PBE run on U3Ir3Sb4 (I-43d) finished: atomic volume = 22.3 Å³/atom
r2SCAN run on EuBe2Ge2 (I4/mmm) finished: atomic volume = 16.4 Å³/atom
PBE run on tetragonal BiOBr (P4/nmm) finished: atomic volume = 24.6 Å³/atom; vs expt.: volume 20.64 Å³/atom (diffraction)
r2SCAN run on PaUTi (P6_3/mmc) finished: atomic volume = 20.1 Å³/atom
r²SCANh run on cadmium metaborate (Pca2_1) finished: atomic volume = 10.6 Å³/atom
PBE run on B2O2S (I4_1) finished: atomic volume = 36.0 Å³/atom
PBE run on CsAuHg (P63/mmc) finished: atomic volume = 37.9 Å³/atom
r²SCAN+rVV10 run on Li3CrI6 (C2/m) finished: atomic volume = 29.9 Å³/atom
r²SCAN+rVV10 run on NbVO3(OH) (Cc) finished: atomic volume = 10.0 Å³/atom
r2SCAN run on BaGeO2 (C2/c) finished: atomic volume = 21.3 Å³/atom
r2SCAN run on LuBe2CN (P3m1) finished: atomic volume = 9.5 Å³/atom
r²SCAN+rVV10 run on Ba2Ir (P-3m1) finished: atomic volume = 42.3 Å³/atom